Crystal  Symmetry  Case  Functional  Calculated electronic band gap [eV]  measured
α-GeTe  R3m  at 1 GPa  SCAN  0.33  GeTe (R3m) at ambient pressure: optical gap = 0.8 eV (crystalline, approximate absorption edge, probably Burstein-shifted above the true gap)
rhombohedral AgAl3  R-3m  on the lattice of NiAl3  PBEsol  0.00  -
cubic Mg3PbSe4  P-43m  on the lattice of Mg3HgSe4  rev-vdW-DF2  1.16  -
rock-salt lead monoselenide  Fm-3m  -  PBE  0.32  band gap = 0.26 eV (295 K, optical absorption edge)